DFT results

compound; symmetry; case; lab value; functional; result
hexagonal VPt3; P63/mmc, No. 194; -; VPt3 (Pm-3m): volume = 14.49 Å³/atom (diffraction); hybrid DFT (HSE06); volume 14.7 Å³ per atom
tetragonal CdAl2O4 (cadmium aluminate); P-42m, No. 111; -; -; DFT (PBEsol); "elastic constant C33 171.3 GPa; elastic constant C44 33.68 GPa; Poisson's ratio (Hill average) 0.346"
tetragonal Ca4Zr3O10; I4/mmm, No. 139; -; -; SevenNet-0 (machine-learned potential); volume 14.6 Å³ per atom
trigonal Co5Pd4Ni; P3m1, No. 156; +2% uniaxial strain along [1-100]; -; EAM (force field); "energy relative to the unstrained cell 2.532 meV/atom; uniaxial stress, positive in tension 3.159 GPa"